Computed values

Q: What does r2SCAN + SOC give for holes in monoclinic ordered ZrSe<sub>0.5</sub>S<sub>1.5</sub> [C2/m, no. 12] (remark: The undoped crystal's own electrons and holes change the coefficient by 10 μV/K or more up to 10¹⁹ per cm³ at 900 K, and the second set's often at heavier doping and lower temperature too. Those values hang on the gap, and on giving electrons and holes the same relaxation time. r2SCAN usually makes a gap too narrow. HSE06 gives these bands a gap of 1.26 eV)?
A: The peak thermoelectric power factor per relaxation time at 300 K is 13 ×10¹⁰ W/(m K² s), the peak thermoelectric power factor per relaxation time at 600 K is 26 ×10¹⁰ W/(m K² s) and the peak thermoelectric power factor per relaxation time at 900 K is 37 ×10¹⁰ W/(m K² s).

Task: estimate the r2SCAN+rVV10 result for rhombohedral AlCdSbTe [R3m, no. 160] (at 600 K).
Answer: cutoff frequency for 50% of the phonon heat transport 42 cm^-1 and cutoff frequency for 90% of the phonon heat transport 87 cm^-1

Q: What does r²SCAN give for tetragonal MnMg<sub>2</sub>CaS<sub>4</sub> [I4/mmm, no. 139] (at 300 K)?
A: The cutoff frequency for 50% of the phonon heat transport is 90 cm^-1 and the cutoff frequency for 90% of the phonon heat transport is 251 cm^-1.

Task: estimate the r²SCAN result for trigonal Nb<sub>2</sub>LiNaO<sub>4</sub> [P-3m1, no. 164].
Answer: root-mean-square displacement of Na along one axis at 298 K 0.081 Å, root-mean-square displacement of Li along one axis at 298 K 0.116 Å, root-mean-square displacement of Nb along one axis at 298 K 0.045 Å and root-mean-square displacement of O along one axis at 298 K 0.063 Å

Q: What does r²SCAN give for monoclinic La<sub>3</sub>Si<sub>2</sub>O<sub>7</sub>Cl<sub>3</sub> [P2<sub>1</sub>, no. 4] (remark: signs depend on the cell's orientation)?
A: The piezoelectric coefficient e14 is 0.13 C/m2, the piezoelectric coefficient e16 is -0.21 C/m2, the piezoelectric coefficient e21 is -0.39 C/m2, the piezoelectric coefficient e22 is -0.55 C/m2, the piezoelectric coefficient e23 is -0.45 C/m2 and the piezoelectric coefficient e25 is 0.11 C/m2.

Task: estimate the r²SCAN result for monoclinic MnSrN<sub>2</sub> [P2<sub>1</sub>/c, no. 14].
Answer: u<sub>rms</sub>(N) along a at 298 K 0.120 Å, u<sub>rms</sub>(N) along b at 298 K 0.107 Å and root-mean-square displacement of nitrogen along the c axis at 298 K 0.106 Å

Task: estimate the r²SCAN result for Ba4Ir3TaO12 [R-3m].
Answer: first moment of the normalized barium partial phonon density of states 99 cm^-1, first moment of the normalized iridium partial phonon density of states 195 cm^-1, first moment of the normalized tantalum partial phonon density of states 183 cm^-1 and first moment of the normalized oxygen partial phonon density of states 424 cm^-1

Q: What does r2SCAN and r2SCAN+rVV10 give for GeS [Cmcm] (remark: has imaginary modes)?
A: The optical permittivity ε<sub>opt</sub> is 19.2, the real part of the refractive index is 4.38, the optical anisotropy Δn is 1.860, the normal-incidence reflectance below the band gap is 0.395, the optical polarizability is 8.22 Å³ per formula unit and the max. polar LO freq. is 338 cm^-1.
As measured, GeS (Pnma) has an electronic permittivity of 14.8 (along c) and a refractive index of 3.5 (single crystal, 298 K, zero-frequency limit, electronic part only).

Q: What does r2SCAN + SOC give for holes in orthorhombic stannous sulfide (SnS) [Cmcm, no. 63] (remark: The undoped crystal's own electrons and holes change the coefficient by 10 μV/K or more up to 10¹⁹ per cm³ at 900 K, and the second set's often at heavier doping and lower temperature too. Those values hang on the gap, and on giving electrons and holes the same relaxation time. r2SCAN usually makes a gap too narrow. HSE06 gives these bands a gap of 1.31 eV)?
A: The peak thermoelectric power factor per relaxation time at 300 K is 9.5 ×10¹⁰ W/(m K² s), the peak thermoelectric power factor per relaxation time at 600 K is 22 ×10¹⁰ W/(m K² s) and the peak thermoelectric power factor per relaxation time at 900 K is 37 ×10¹⁰ W/(m K² s).

Q: What does r²SCAN give for tetragonal Be<sub>2</sub>Pr<sub>2</sub>GeO<sub>7</sub> [P-42<sub>1</sub>m, no. 113]?
A: The largest electro-optic tensor element r<sub>ij</sub> is 0.19 pm/V, the maximum n³r is 1.38 pm/V and the largest electro-optic n³r normalised to the permittivity along the field is 0.14 pm/V.

Task: estimate the r²SCAN result for cubic polonium(IV) oxide (PoO<sub>2</sub>) [Fm-3m, no. 225].
Answer: conduction-band Fröhlich electron–phonon coupling constant 1.12, E<sub>b</sub> (electron polaron) 73 meV, polaron-renormalized electron effective mass 0.40 mₑ, Fröhlich coupling constant α for holes 2.01, polaronic binding energy of a hole 133 meV and m* (hole polaron) 1.6 mₑ

Task: estimate the r2SCAN + SOC result for holes in monoclinic Nb<sub>2</sub>Mg<sub>3</sub>O<sub>8</sub> [C2/m, no. 12].
Answer: 900 K Seebeck coefficient when doped to 1e+18 carriers per cubic centimeter 822 μV K⁻¹, 900 K Seebeck coefficient when doped to 1e+19 carriers per cubic centimeter 624 μV K⁻¹, 900 K Seebeck coefficient when doped to 1e+20 carriers per cubic centimeter 425 μV K⁻¹ and 900 K Seebeck coefficient when doped to 1e+21 carriers per cubic centimeter 224 μV K⁻¹